Simulation summary

## α-trisilicon tetranitride (P31c, No. 159), -0.5% biaxial strain in the (0001) plane
HSE06@PBE results
calculated direct band gap: 6.267 eV
observed: unstrained Si3N4 (P31c): optical gap 5.6 eV (powder, diffuse reflectance edge)

## Si$_{3}$Ge$_{2}$C$_{3}$ (Cmm2, No. 35), -1.5% biaxial strain in the (001) plane
HSE06 results
calculated direct band gap: 0.213 eV

## ordered Zr$_{0.5}$Hf$_{0.25}$Ti$_{0.25}$O$_{2}$ (Immm, No. 71), +0.8% biaxial strain in the (001) plane
PBEsol results
calculated direct band gap: 2.566 eV

## intermetallic Ba$_{3}$Sn$_{2}$ (P4$_{3}$2$_{1}$2, No. 96)
HSE06@PBE results
calculated direct band gap: 1.002 eV

## PtPdS$_{4}$ (platinum palladium sulfide) (P2$_{1}$/c, No. 14)
PBE0@PBE results
calculated direct band gap: 2.587 eV

## α-quartz-type aluminum orthophosphate
PBE0@PBE results
calculated direct band gap: 8.604 eV

## Ca$_{2}$ZnN$_{2}$ (calcium zinc nitride) (I4/mmm, No. 139), -2.4% uniaxial strain along [110]
PBE results
calculated direct band gap: 0.956 eV
observed: unstrained Ca2ZnN2 (crystalline Ca2ZnN2, I4/mmm): smallest direct gap 1.9 eV (powder)

## Rb$_{3}$Cl$_{2}$I (P-6m2, No. 187)
GW (G0W0 from PBE) results
calculated direct band gap: 5.729 eV

## HfMoO$_{5}$ (hafnium molybdenum oxide) (C2, No. 5), at 4 GPa
PBEsol results
calculated direct band gap: 2.003 eV

## La$_{2}$BiInO$_{6}$ (lanthanum bismuth indium oxide) (P-6m2, No. 187)
PBE results
calculated direct band gap: 2.644 eV

## Mg$_{2}$TiGeO$_{6}$ (R3, No. 146), -3% biaxial strain in the (0001) plane, other dimensions held
PBE results
calculated direct band gap: 3.641 eV

## ordered Ge$_{2.5}$Si$_{0.5}$N$_{4}$ (I-4, No. 82)
LAK results
calculated direct band gap: 3.342 eV

## Al$_{7}$As$_{3}$PSb$_{3}$ (P1, No. 1)
PBE0@PBE results
calculated direct band gap: 2.922 eV

## wurtzite MgO (P63mc), +2.4% uniaxial strain along [0001], other dimensions held
GW (G0W0 from PBE) results
calculated direct band gap: 5.595 eV
observed: unstrained MgO (Fm-3m): band gap 7.8 eV (direct)

## La$_{2}$YAl$_{3}$O$_{9}$ (lanthanum yttrium aluminum oxide) (Cmmm, No. 65)
PBE results
calculated direct band gap: 3.521 eV

## wurtzite zinc telluride (P6$_{3}$mc, No. 186)
PBE results
calculated direct band gap: 1.016 eV
observed: ZnTe (P63mc): band gap 2.3 eV (nanostructure, micro-photoluminescence of single nanowires at room temperature)

## ordered MgSe$_{0.75}$Te$_{0.25}$ (Cm, No. 8), +3% biaxial strain in the (001) plane
HSEsol results
calculated direct band gap: 2.815 eV

## LiZnP (F-43m), +1.5% uniaxial strain along [110]
HSE06@PBE results
calculated direct band gap: 2.523 eV

## YScInN$_{3}$ (yttrium scandium indium nitride) (P3m1, No. 156)
GW (G0W0 from PBE) results
calculated direct band gap: 2.883 eV

## Hf2N2S (P63/mmc)
RPBE results
calculated direct band gap: 2.006 eV

## rubidium hexafluorostannate(IV) (Rb$_{2}$SnF$_{6}$) (P-3, No. 147)
HSE06@PBE results
calculated direct band gap: 7.492 eV

## ordered Mg$_{0.6}$Cd$_{0.4}$O (Immm, No. 71)
PBE0+D3(BJ) results
calculated direct band gap: 4.164 eV

## Janus SnSSe (P3m1, No. 156), -2.4% biaxial strain in the (0001) plane
LDA results
calculated direct band gap: 1.206 eV

## NaLaZr$_{2}$O$_{6}$ (sodium lanthanum zirconium oxide) (Fm-3m, No. 225)
PBE0@PBE results
calculated direct band gap: 5.428 eV

## ordered GaP$_{0.4}$As$_{0.6}$ (I-4m2, No. 119), -2.4% biaxial strain in the (001) plane
PBEsol results
calculated direct band gap: 1.197 eV
observed: unstrained GaP0.4As0.6 (alloy, F-43m): band gap 1.91 eV (300 K)

## aluminium tantalate (AlTaO$_{4}$) (Cmmm, No. 65), at 9 GPa
HSE06 results
calculated direct band gap: 3.423 eV

## AlBN$_{2}$ (P3m1, No. 156)
GW (G0W0 from PBE) results
calculated direct band gap: 6.650 eV

## 6H-SiC (P63mc)
GW (G0W0 from PBE) results
calculated direct band gap: 4.064 eV
observed: SiC (3C, F-43m): smallest direct gap 6.0 eV (298 K)

## ordered LiTa$_{0.5}$Nb$_{0.5}$O$_{3}$ (C2, No. 5)
HSE06@PBE results
calculated direct band gap: 5.723 eV

## CdZrO3 (R3c), +1% biaxial strain in the (10-10) plane, other dimensions held
HSE06@PBE results
calculated direct band gap: 4.052 eV

## ordered Ba$_{0.5}$Ca$_{0.5}$F$_{2}$ (P4/mmm, No. 123), +1% biaxial strain in the (001) plane
HSE06@PBE results
calculated direct band gap: 8.574 eV

## ordered Mg$_{0.4}$Zn$_{0.6}$O (Cm, No. 8)
mBJ results
calculated direct band gap: 3.374 eV
observed: Mg0.4Zn0.6O (alloy, wurtzite, P63mc): optical gap 4.35 eV (film, 298 K, direct-gap plot, excitonic edge, barrier layer, optical transmittance)